{"compound": "Sn2Pb2SeTe3", "space_group": "Pm", "method": "rev-vdW-DF2", "avg. NN distance at the Pb site (3 neighbors) [Å]": 3.082}
{"compound": "Zr3C2", "space_group": "P6_3/mmc, #194", "system": "at p = 2 GPa", "method": "PET-OMat-S (machine-learned potential)", "cell volume per atom [Å³ per atom]": 16}
{"compound": "CoNi3B2", "space_group": "Fmm2, #42", "method": "GGA-PBEsol", "magnetic moment per atom [μB/atom]": 0.1}
{"compound": "Gd3CoNi", "space_group": "C2/m, #12", "method": "PBE+U", "cell volume per atom [Å³ per atom]": 23, "measured": "volume = 23.03 Å³/atom (296 K, diffraction)"}
{"compound": "LaScO3", "space_group": "P3m1, #156", "system": "at p = 4.5 GPa", "method": "GGA-PBEsol", "remark": "doubtful", "mh* (harmonic average over directions) [mₑ]": 2.130}
{"compound": "ZnIn4SnN6", "space_group": "Cm, #8", "method": "rSCAN", "remark": "doubtful: it includes the strain energy of another functional's geometry", "ΔEf [eV atom⁻¹]": -0.1}
{"compound": "Zn2SSe", "space_group": "R-3m", "method": "GGA-PBE", "mean density of states in a window of roughly ±0.2 eV centred on EF [states/eV per atom]": 0.189}
{"compound": "Ti2SiO6", "space_group": "C2, #5", "system": "uniaxial strain ∥ [001]: -2%", "method": "AM05", "cell volume per atom [Å³ per atom]": 18}
{"compound": "Ag2In2GeS6", "space_group": "Cc", "system": "+1.12% shear strain between [010] and [001]", "method": "GGA-PBEsol", "mh* (harmonic average over directions) [mₑ]": 0.931, "strain energy per atom [meV atom⁻¹]": 0.157, "stress in shear [GPa]": 0.232}
{"compound": "BN", "system": "2D sheet, isotropic in-plane strain of +1%", "method": "GGA-PBE", "strain energy per atom [meV atom⁻¹]": 5.273, "average in-plane stress (tensile positive) [N/m]": 3.389}
{"compound": "Pd3Bi2AlI2", "space_group": "I-4m2, #119", "method": "PBE+D3(BJ)", "ρ [g/cm³]": 8.618, "⟨dNN⟩ [Å]": 2.834, "cell length a [Å]": 3.752, "unit cell dimension c [Å]": 27.86, "avg. NN distance at the Bi site (10 neighbors) [Å]": 3.206}
{"compound": "MnCo3P4O16", "space_group": "Pm", "method": "r²SCAN", "largest on-site spin moment [μ_B]": 3.720}
{"compound": "CrNiP", "space_group": "Pnma, #62", "method": "GGA-PBE", "largest on-site spin moment [μ_B]": 2.410}
{"compound": "Ni2SiO4 spinel", "method": "AM05", "calculated electronic band gap [eV]": 0.5}
{"compound": "zincblende AlSb", "method": "mBJ", "calculated direct gap Eg,dir [eV]": 2.219, "measured": "smallest direct gap = 2.3 eV (zincblende, 0 K, at zone centre)"}
{"compound": "NbAl", "space_group": "Cmmm, #65", "method": "rev-vdW-DF2", "remark": "without LO-TO splitting", "highest optical phonon frequency at Γ [cm⁻¹]": 312}
{"compound": "ordered Si2.5Ge0.5P4", "space_group": "Cc, #9", "method": "WC", "remark": "doubtful", "mh* (harmonic average over directions) [mₑ]": 1.710}
{"compound": "Se2S", "space_group": "C2, #5", "system": "under biaxial strain of -3% in the (001) plane, other dimensions fixed", "method": "LDA", "strain energy per atom [meV atom⁻¹]": 9.160, "mean biaxial stress (tension positive) [GPa]": -2.207}
{"compound": "K2AgSbBr6", "space_group": "Fm-3m, #225", "method": "HSE06@PBE", "calculated direct gap Eg,dir [eV]": 2.718}
{"compound": "In3Al2GaSe6", "system": "sheet, +2.25% uniaxial strain along a shortest lattice vector, other dimensions held", "method": "GGA-PBE", "strain energy per atom [meV atom⁻¹]": 2.852, "in-plane uniaxial stress (+ tensile, − compressive) [N/m]": 1.229}
{"compound": "Li2HfWO6", "space_group": "R3, #146", "method": "PET-OMat-S (machine-learned potential)", "second-order elastic constant C44 [GPa]": 110.2, "ν (Hill average)": 0.212, "longitudinal acoustic velocity (polycrystalline average) [km/s]": 5.946, "polycrystalline shear wave velocity [km/s]": 3.593, "Debye temperature derived from elastic moduli [K]": 532.0}
{"compound": "PdAuSn8", "space_group": "C222, #21", "method": "LDA (VWN)", "remark": "doubtful", "mean density of states in a window of roughly ±0.2 eV centred on EF [states/eV per atom]": 0.425}
{"compound": "SiO2", "space_group": "Ima2, #46", "system": "under biaxial strain of +1.5% in the (001) plane, other dimensions fixed", "method": "PBE+D3", "remark": "doubtful", "mh* (harmonic average over directions) [mₑ]": 4.410}
{"compound": "ZrWSi4", "space_group": "C2/m, #12", "method": "PET-MAD-S 1.6 (machine-learned potential)", "bulk modulus B0 [GPa]": 142}